Calculated properties

Task: estimate the hybrid DFT (HSE06) result for rock-salt ZnO (Fm-3m) (+1.5% uniaxial strain along [001]).
Answer: theoretical band gap 2.63 eV
In experiments on unstrained ZnO (phase not stated), the band gap is 3.2 eV (probably optical gap).

Task: estimate the DFT-LDA result for UPdSn (P6₃/mmc, no. 194).
Answer: magnetic moment 0.83 μB/atom

Q: What does GW (G0W0 from HSE06) give for Cs₂GeCl₃Br (I4mm, no. 107) (on the lattice of Cs2SnCl3Br)?
A: The theoretical band gap is 3.67 eV.

Q: What does DFT (r2SCAN) give for Hf5Ru3 (P4/mmm) (on the lattice of Ti5Ru3)?
A: The elastic constant C33 is 471.0 GPa, the elastic constant C44 is 148.7 GPa, the Poisson's ratio (Hill average) is 0.314, the longitudinal speed of sound in a polycrystal is 5.604 km/s, the transverse speed of sound in a polycrystal is 2.919 km/s and the elastic Debye temperature is 394.7 K.

Task: estimate the DFT (r2SCAN) result for CoNi₅Al (I4mm, no. 107) (remark: doubtful: it includes the strain energy of another functional's geometry).
Answer: formation energy -0.14 eV/atom

Q: What does DFT (r2SCAN) give for pyrite-type SnO2 (Pa-3)?
A: The formation energy is -1.81 eV/atom.
As measured, SnO2 (tetragonal, P42/mnm) has a formation enthalpy of -580.7 kJ/mol, or -2.006 eV/atom (298 K).

Task: estimate the r2SCAN+rVV10 result for iron thiogallate (FeGa₂S₄) (P3̄m1, no. 164) (no spin).
Answer: volume 18.6 Å³/atom
In experiments on FeGa2S4 (P-3m1), the volume is 19.91 Å³/atom (diffraction).

Task: estimate the DFT-LDA result for rock-salt nickel oxide (spins alternating (111) planes) (remark: doubtful: it includes the strain energy of another functional's geometry).
Answer: energy relative to the ferromagnetic start -134.9 meV per Ni atom